CdS in F-43m, cubic, in the CdSe lattice / GGA-PBEsol / Poisson's ratio from the Hill-averaged bulk and shear moduli 0.243 / polycrystalline P-wave velocity 3.706 km/s / S-wave velocity of the polycrystalline material 2.159 km/s / Debye temperature derived from elastic moduli 234.6 K [lab value: unstrained CdS (P63mc): longitudinal speed of sound 4.47 km/s; unstrained CdS (hexagonal, P63mc): Poisson's ratio 0.38 (polycrystal, 293 K); unstrained CdS (hexagonal, class 6mm, P63mc): transverse speed of sound 1800 m/s (piezoelectrically stiffened shear mode v4D); unstrained CdS (wurtzite, P63mc): Debye temperature 215 K (calorimetric, low-temperature limit)]
cubic BaTiO3 in Pm-3m, cubic / GGA-PBEsol / Poisson's ratio from the Hill-averaged bulk and shear moduli 0.233 / polycrystalline P-wave velocity 7.353 km/s / S-wave velocity of the polycrystalline material 4.341 km/s / Debye temperature derived from elastic moduli 616.4 K [lab value: BaTiO3 (P4mm): longitudinal speed of sound 5.5 km/s (sample density 5.6 g/cm3), transverse speed of sound 3.16 km/s (298 K, poled ceramic, constant D); BaTiO3 (tetragonal, P4mm): Poisson's ratio 0.332 (polycrystal, 293 K, isotropic average from single-crystal data)]
zinc-blende ZnS in F-43m, cubic / GGA-PBE / Poisson's ratio from the Hill-averaged bulk and shear moduli 0.298 / polycrystalline P-wave velocity 5.344 km/s / S-wave velocity of the polycrystalline material 2.869 km/s / Debye temperature derived from elastic moduli 350.0 K [lab value: Poisson's ratio 0.29 (sphalerite, CVD material), longitudinal speed of sound 5.31 km/s (sphalerite), transverse speed of sound 2.78 km/s (from the shear modulus and density), Debye temperature 315 K (cubic, 300 K)]
B1 AlN / rev-vdW-DF2 / Poisson's ratio from the Hill-averaged bulk and shear moduli 0.155 / polycrystalline P-wave velocity 11.59 km/s / S-wave velocity of the polycrystalline material 7.408 km/s / Debye temperature derived from elastic moduli 1192 K [lab value: AlN (P63mc): Poisson's ratio 0.237 (ceramic, sintered, 4-6 um grains, 1-2% voids), longitudinal speed of sound 10.45 km/s (ceramic, sintered, 4-6 um grains, 1-2% voids), transverse speed of sound 6.27 km/s (ceramic, density 3.23 g/cm3); AlN (hexagonal, P63mc): Debye temperature 950 K (from elastic constants, from polycrystalline elastic constants)]
Hf3VN4 in Pm-3m, cubic / GGA-PBEsol (remark: doubtful) / Poisson's ratio from the Hill-averaged bulk and shear moduli 0.261 / polycrystalline P-wave velocity 6.481 km/s / S-wave velocity of the polycrystalline material 3.684 km/s / Debye temperature derived from elastic moduli 552.3 K
B1 BaSe / LDA / Poisson's ratio from the Hill-averaged bulk and shear moduli 0.269 / polycrystalline P-wave velocity 3.826 km/s / S-wave velocity of the polycrystalline material 2.151 km/s / Debye temperature derived from elastic moduli 219.6 K
Cs2AgYI6 in Fm-3m, cubic / AM05 / Poisson's ratio from the Hill-averaged bulk and shear moduli 0.347 / polycrystalline P-wave velocity 2.386 km/s / S-wave velocity of the polycrystalline material 1.155 km/s / Debye temperature derived from elastic moduli 110.1 K
cubic SrTiO3 / GGA-PBEsol / Poisson's ratio from the Hill-averaged bulk and shear moduli 0.238 / polycrystalline P-wave velocity 8.137 km/s / S-wave velocity of the polycrystalline material 4.773 km/s / Debye temperature derived from elastic moduli 691.5 K [lab value: Poisson's ratio 0.226 (perovskite, cubic, 298 K, Hill average of single-crystal constants, ultrasonic pulse), longitudinal speed of sound 8.03 km/s (perovskite structure, polycrystal), transverse speed of sound 4.778 km/s (perovskite, 298 K, Hill average of single-crystal elastic constants, ultrasonic pulse), Debye temperature 490 K]